Calculated properties

Cd5OTe4 [I-4m2]; mTASK; hole mass (harmonic mean over directions): 0.774 m_e
MgCu2Au [I-4m2]; EAM (force field); lowest optical phonon at the zone centre (negative if imaginary): 87.78 cm⁻¹
Ti4CoNi3Si4 [Pm], -1.5% uniaxial strain along [010]; mBEEF; density of states within about 0.4 eV of the Fermi level: 0.584 states/eV per atom
ScIn2BN4 [R3m]; DFT-PBEsol; hole mass (harmonic mean over directions): 0.580 m_e
Pb4STe3 [R3m]; DFT-r2SCAN; bulk modulus: 35 GPa
Cu2Mg2PAs [P-6m2]; DFT-r2SCAN; volume: 16.2 Å³/atom
Ba4Hf3S10 [I4/mmm], +2.4% shear strain between [100] and [001]; N12; calculated band gap: 0.77 eV
Ni4Pt [I4/m], biaxial ε∥ = +1.6%, (001) plane; DFT-PBEsol; volume: 11.5 Å³/atom
C10H16O5 [P1], under 2 GPa pressure; RS-DDH; calculated smallest direct gap: 9.372 eV
SnO [I4/m], -1.2% biaxial strain in the (100) plane; r2SCAN+rVV10; volume: 21.0 Å³/atom; vs measured: unstrained SnO (P4/nmm): volume = 18.13 Å³/atom (296 K, diffraction)
KSbF6 [R-3]; HISS; bulk modulus: 12 GPa
r-BN, under 3 GPa pressure; optB88-vdW (remark: doubtful); hole mass (harmonic mean over directions): 0.924 m_e
C2H4P4 [Cc]; DFT (LDA); calculated band gap: 2.33 eV
PtFe3 [P4/mmm]; MVS; net moment: 2.35 μB/atom; vs measured: PtFe3 (Cu3Au (L1_2) type, ordered, Pm-3m): saturation moment per atom = 2.2 μB (extrapolated to 0 K, magnetization)
Mg4S2SeTe [P-4m2]; DFT (LDA); volume: 25.6 Å³/atom
SnPbO3 [R-3], +3% axial strain in the [1-100] direction; SevenNet-l3i5 (machine-learned potential); energy relative to the unstrained cell: 4.582 meV/atom; uniaxial stress, positive in tension: 2.838 GPa
Nb6Cr5Ni [Immm], -1.2% uniaxial strain along [001]; DFT-r2SCAN; volume: 14.6 Å³/atom
C5FeO5 [C2/c], under 4 GPa pressure; rVV10; calculated smallest direct gap: 3.249 eV
Pb2Ta [Fddd], +2% axial strain in the [010] direction; DFT-PBEsol; density of states within about 0.4 eV of the Fermi level: 0.546 states/eV per atom; energy relative to the unstrained cell: 3.794 meV/atom; uniaxial stress, positive in tension: 2.378 GPa
Nb5Se4 [I4/m], -1.5% axial strain in the [100] direction; DFT-r2SCAN; volume: 18.9 Å³/atom
Al3ScGa2N4P2 [Cm], biaxial ε∥ = -1%, (001) plane; DFT-HSE06; calculated band gap: 0.78 eV
Bi2CdPb2 [I4/mmm]; DFT (LDA); volume: 33.7 Å³/atom
La2TiGeO7 [Cmc21], +4.5% shear strain between [001] and [100]; DFT-PBEsol (remark: doubtful); mean electron mass: 2.27 m_e
ZnRh2Fe [P4/mmm]; DFT-PBEsol (remark: without LO-TO splitting); top optical phonon: 260 cm-1